Compound	Symmetry	Method	Remark	Result	measured
antiperovskite Sr$_{3}$PbO	Pm-3m	DFT (PBE)	doubtful	Hill-averaged shear modulus G$_{H}$ 32.98 GPa; modulus of elasticity (Hill average) 78.20 GPa; stiffness matrix element C11 78.09 GPa; stiffness matrix element C12 23.15 GPa; stiffness matrix element C44 37.26 GPa; Voigt-Reuss-Hill Poisson ratio ν$_{VRH}$ 0.186	-
Hf$_{4}$Zr$_{6}$AlVN$_{12}$	C2	SevenNet-0 (machine-learned potential)	-	Hill-averaged shear modulus G$_{H}$ 90.90 GPa; modulus of elasticity (Hill average) 244.1 GPa; highest Γ-point phonon frequency of the simulation cell 550.5 cm^-1; enthalpy of mixing ΔH$_{mix}$ from the C2 end members Hf$_{2}$Zr$_{3}$VN$_{6}$ and Hf$_{2}$Zr$_{3}$AlN$_{6}$ 3.350 meV per atom; Voigt-Reuss-Hill Poisson ratio ν$_{VRH}$ 0.343; longitudinal sound velocity v$_{l}$ (polycrystalline) 6.509 km s⁻¹	-
CuAl$_{5}$O$_{8}$	Pmna	rigid-ion Morse (force field)	-	Hill-averaged shear modulus G$_{H}$ 116.5 GPa; modulus of elasticity (Hill average) 303.2 GPa; highest Γ-point phonon frequency of the simulation cell 939.4 cm^-1	-
ordered In$_{0.5}$Ga$_{0.25}$Al$_{0.25}$Sb$_{0.25}$As$_{0.75}$	Pmm2	PET-OMat-S (machine-learned potential)	-	Hill-averaged shear modulus G$_{H}$ 28.35 GPa; modulus of elasticity (Hill average) 71.75 GPa; highest Γ-point phonon frequency of the simulation cell 315.9 cm^-1; enthalpy of mixing ΔH$_{mix}$ from the Pmm2 end members In$_{2}$GaAlSb$_{4}$ and In$_{2}$GaAlAs$_{4}$ 5.814 meV per atom; Voigt-Reuss-Hill Poisson ratio ν$_{VRH}$ 0.265; Vickers hardness (empirical model) 4.282 GPa	-
cubic Ag2O	Pn-3m	DFT (PBE)	doubtful	Hill-averaged shear modulus G$_{H}$ 1.00 GPa; modulus of elasticity (Hill average) 2.97 GPa; stiffness matrix element C11 72.34 GPa; stiffness matrix element C12 69.10 GPa; stiffness matrix element C44 0.71 GPa; Voigt-Reuss-Hill Poisson ratio ν$_{VRH}$ 0.493	-
Zn$_{4}$SO$_{3}$	P-43m	DFT (PBE)	-	Hill-averaged shear modulus G$_{H}$ 37.86 GPa; modulus of elasticity (Hill average) 101.8 GPa; enthalpy of mixing ΔH$_{mix}$ from the F-43m end members ZnO and ZnS 76.03 meV per atom; Voigt-Reuss-Hill Poisson ratio ν$_{VRH}$ 0.345; longitudinal sound velocity v$_{l}$ (polycrystalline) 5.619 km s⁻¹; polycrystalline shear wave velocity 2.735 km s⁻¹	-
ordered InSe$_{0.75}$S$_{0.25}$	Pm	MACE-MPA-0+D3(BJ) (machine-learned potential)	-	Hill-averaged shear modulus G$_{H}$ 15.05 GPa; modulus of elasticity (Hill average) 38.01 GPa; Voigt-Reuss-Hill Poisson ratio ν$_{VRH}$ 0.263	-
GdGa$_{3}$O$_{6}$	R3	MACE-MPA-0+D3(BJ) (machine-learned potential)	-	Hill-averaged shear modulus G$_{H}$ 63.02 GPa; modulus of elasticity (Hill average) 167.6 GPa; highest Γ-point phonon frequency of the simulation cell 664.5 cm^-1; Voigt-Reuss-Hill Poisson ratio ν$_{VRH}$ 0.329; longitudinal sound velocity v$_{l}$ (polycrystalline) 5.927 km s⁻¹; polycrystalline shear wave velocity 2.989 km s⁻¹	-
Zn4TeS2Se	Pm	Stillinger-Weber (force field)	-	Hill-averaged shear modulus G$_{H}$ 35.67 GPa; modulus of elasticity (Hill average) 93.98 GPa; highest Γ-point phonon frequency of the simulation cell 430.8 cm^-1; enthalpy of mixing ΔH$_{mix}$ from the Amm2 end members Zn$_{4}$S$_{3}$Se and Zn$_{4}$Te$_{3}$Se 38.95 meV per atom; Voigt-Reuss-Hill Poisson ratio ν$_{VRH}$ 0.317; longitudinal sound velocity v$_{l}$ (polycrystalline) 5.257 km s⁻¹	-
AlNi	P4/mmm	EAM (force field)	-	Hill-averaged shear modulus G$_{H}$ 67.58 GPa; modulus of elasticity (Hill average) 177.9 GPa; Voigt-Reuss-Hill Poisson ratio ν$_{VRH}$ 0.316; longitudinal sound velocity v$_{l}$ (polycrystalline) 6.338 km s⁻¹; polycrystalline shear wave velocity 3.285 km s⁻¹; θ$_{D}$ from elastic constants 487.0 K	AlNi (Pm-3m): shear modulus 71.5 GPa (polycrystal, 295 K), Poisson's ratio 0.31 (single crystal, aggregate average of measured single-crystal constants); AlNi (B2, Pm-3m): Young's modulus 188 GPa (polycrystal, 298 K, stoichiometric)
ordered Na$_{0.5}$Li$_{0.5}$Ta$_{0.5}$Nb$_{0.5}$O$_{3}$	R3	MACE-MPA-0+D3(BJ) (machine-learned potential)	-	Hill-averaged shear modulus G$_{H}$ 65.82 GPa; modulus of elasticity (Hill average) 164.8 GPa; stiffness matrix element C11 201.7 GPa; stiffness matrix element C12 56.11 GPa; stiffness matrix element C13 68.62 GPa; stiffness matrix element C33 206.2 GPa	-
ordered InP$_{0.5}$Sb$_{0.5}$	P3m1	PET-OMat-S+D3(BJ) (machine-learned potential)	-	Hill-averaged shear modulus G$_{H}$ 18.86 GPa; modulus of elasticity (Hill average) 50.19 GPa; stiffness matrix element C11 75.68 GPa; stiffness matrix element C12 39.53 GPa; stiffness matrix element C13 28.84 GPa; stiffness matrix element C33 100.1 GPa	-
GaAs	-	PET-MAD-S 1.6 (machine-learned potential)	-	Hill-averaged shear modulus G$_{H}$ 40.58 GPa; modulus of elasticity (Hill average) 100.2 GPa; stiffness matrix element C11 100.3 GPa; stiffness matrix element C12 44.02 GPa; stiffness matrix element C44 51.88 GPa; Voigt-Reuss-Hill Poisson ratio ν$_{VRH}$ 0.234	shear modulus 46.6 GPa, Young's modulus 119 GPa (single crystal), C11 118.1 GPa (zincblende, single crystal, pure), C12 53.7 GPa (single crystal, 298 K), C44 59.2 GPa (cubic, single crystal), Poisson's ratio 0.244 (isotropic average of measured elastic constants)
ZnCdGa4O8	F-43m	GFN1-xTB (tight binding)	-	Hill-averaged shear modulus G$_{H}$ 30.27 GPa; modulus of elasticity (Hill average) 81.35 GPa; highest Γ-point phonon frequency of the simulation cell 530.4 cm^-1; enthalpy of mixing ΔH$_{mix}$ from the Fd-3m end members CdGa$_{2}$O$_{4}$ and ZnGa$_{2}$O$_{4}$ -22.86 meV per atom; Voigt-Reuss-Hill Poisson ratio ν$_{VRH}$ 0.344; longitudinal sound velocity v$_{l}$ (polycrystalline) 4.668 km s⁻¹	-
GaP	-	PET-MAD-S 1.6+D3(BJ) (machine-learned potential)	-	Hill-averaged shear modulus G$_{H}$ 50.47 GPa; modulus of elasticity (Hill average) 125.4 GPa; stiffness matrix element C11 126.5 GPa; stiffness matrix element C12 58.49 GPa; stiffness matrix element C44 65.79 GPa; Voigt-Reuss-Hill Poisson ratio ν$_{VRH}$ 0.242	shear modulus 55.3 GPa (isotropic average of measured elastic constants), Young's modulus 142 GPa, C11 141.2 GPa (zincblende, single crystal, 300 K, n-type, 1-8e16 cm-3), C12 62.03 GPa, C44 70.33 GPa (single crystal, 300 K), Poisson's ratio 0.31 (single crystal)
CdAs$_{2}$	I4$_{1}$22	PET-OMat-S+D3(BJ) (machine-learned potential)	-	Hill-averaged shear modulus G$_{H}$ 17.47 GPa; modulus of elasticity (Hill average) 45.87 GPa; stiffness matrix element C11 43.34 GPa; stiffness matrix element C12 34.30 GPa; stiffness matrix element C13 36.34 GPa; stiffness matrix element C33 86.63 GPa	-
ordered In$_{0.4}$Ga$_{0.2}$Al$_{0.4}$As	R3m	PET-OMAD-S (machine-learned potential)	-	Hill-averaged shear modulus G$_{H}$ 29.90 GPa; modulus of elasticity (Hill average) 76.93 GPa; stiffness matrix element C11 105.6 GPa; stiffness matrix element C12 39.84 GPa; stiffness matrix element C13 33.07 GPa; stiffness matrix element C33 117.3 GPa	-
LiAg$_{3}$Br$_{4}$	C2/m	PET-MAD-S 1.6 (machine-learned potential)	-	Hill-averaged shear modulus G$_{H}$ 11.90 GPa; modulus of elasticity (Hill average) 32.45 GPa	-
TaW$_{3}$Mo$_{2}$	Cm	PET-MAD-S 1.6 (machine-learned potential)	-	Hill-averaged shear modulus G$_{H}$ 104.7 GPa; modulus of elasticity (Hill average) 268.5 GPa; Voigt-Reuss-Hill Poisson ratio ν$_{VRH}$ 0.282	-
AgNiAu$_{2}$Sn$_{2}$	Cmcm	PET-OMat-S (machine-learned potential)	-	Hill-averaged shear modulus G$_{H}$ 15.97 GPa; modulus of elasticity (Hill average) 44.43 GPa; highest Γ-point phonon frequency of the simulation cell 185.8 cm^-1; Voigt-Reuss-Hill Poisson ratio ν$_{VRH}$ 0.391; longitudinal sound velocity v$_{l}$ (polycrystalline) 2.845 km s⁻¹; polycrystalline shear wave velocity 1.202 km s⁻¹	-
Ca$_{3}$MgSi$_{2}$	Pn-3m	DFT (PBE)	doubtful	Hill-averaged shear modulus G$_{H}$ 18.34 GPa; modulus of elasticity (Hill average) 47.51 GPa; Voigt-Reuss-Hill Poisson ratio ν$_{VRH}$ 0.295; longitudinal sound velocity v$_{l}$ (polycrystalline) 5.708 km s⁻¹; polycrystalline shear wave velocity 3.076 km s⁻¹; θ$_{D}$ from elastic constants 334.1 K	-
ordered NaCl$_{0.6}$Br$_{0.4}$	C2/m	DFT (PBEsol)	-	Hill-averaged shear modulus G$_{H}$ 14.06 GPa; modulus of elasticity (Hill average) 35.43 GPa	-
Tl$_{2}$BiSbSe$_{4}$	C2/m	DFT (PBEsol)	-	Hill-averaged shear modulus G$_{H}$ 23.47 GPa; modulus of elasticity (Hill average) 59.69 GPa; Voigt-Reuss-Hill Poisson ratio ν$_{VRH}$ 0.272; longitudinal sound velocity v$_{l}$ (polycrystalline) 3.101 km s⁻¹; polycrystalline shear wave velocity 1.736 km s⁻¹; θ$_{D}$ from elastic constants 189.1 K	-
ZnAlGaSe$_{4}$	I-4	MACE-MPA-0 (machine-learned potential)	-	Hill-averaged shear modulus G$_{H}$ 24.08 GPa; modulus of elasticity (Hill average) 60.57 GPa; stiffness matrix element C11 61.19 GPa; stiffness matrix element C12 28.69 GPa; stiffness matrix element C13 33.01 GPa; stiffness matrix element C33 63.14 GPa	-